BaPbTi2O6 (Pmm2) | GGA-PBEsol | lattice constant a 3.932 Å | lattice constant b 7.850 Å | lattice constant c 4.100 Å | density 7.035 g/cm³ | mean distance to the nearest neighbour 2.043 Å | shortest distance from Ba to its first shell of neighbours 2.760 Å
In3Na5O4 (Cm) | MACE-MPA-0 (machine-learned potential) (remark: without LO-TO splitting) | highest zone-center phonon 578 cm-1
beta-silicon carbide | GGA-PBEsol | volume 10.4 Å³/atom [experiment: volume = 10.35 Å³/atom (diffraction)]
HfSnS4 (Imma) | GGA-PBEsol | volume 22.7 Å³/atom
RbBe2BO3F2 (R32), uniaxial strain ε = -2% along [0001] | mBJ | calculated band gap 9.86 eV [experiment: unstrained RbBe2BO3F2 (R32): optical gap = 7.75 eV (UV absorption edge)]
MoSTe (P3m1) | rVV10 | volume 22.2 Å³/atom
FePt2Ni9 (P4/mmm), uniaxial strain ε = -2% along [001] | PET-OMat-S (machine-learned potential) | volume 11.7 Å³/atom
InAl3P2As2 (Pmm2), -1.5% biaxial strain in the (010) plane | MACE-MPA-0 (machine-learned potential) | volume 22.9 Å³/atom
B32 LiIn | r²SCAN | density of states within about 0.2 eV of the Fermi level 0.132 states/eV per atom
Ta2NbCN2 (Pm), uniaxial strain ε = +0.75% along [010] | r²SCAN | volume 11.8 Å³/atom
ordered In0.5Ga0.5N (P3m1), +2.4% shear, axes [0001] and [1-100] | LDA | electron effective mass 0.07 m_e
ordered Li3OCl0.5Br0.5 (P4/mmm), +2% biaxial strain in (001), no Poisson relaxation | TPSS | calculated band gap 4.66 eV
LaTaO4 (lanthanum tantalate) (P-4m2), with the lattice vectors of YTaO4 | GGA-PBEsol | mean distance to the nearest neighbour 2.148 Å | mean distance from the La site to its 4 nearest neighbours 2.333 Å
ordered Sc0.75Al0.25N (Pmmm) | LDA (remark: doubtful: it includes the strain energy of another functional's geometry) | formation energy -2.30 eV/atom
zinc-blende GaP (F-43m), -1% biaxial strain in the (001) plane | PET-OMat-S (machine-learned potential) | volume 20.6 Å³/atom [experiment: unstrained GaP (F-43m): volume = 20.24 Å³/atom (diffraction)]
Ta2WSi3 (Cmcm) | r2SCAN+D3(BJ) (remark: doubtful: it includes the strain energy of another functional's geometry) | formation energy 0.18 eV/atom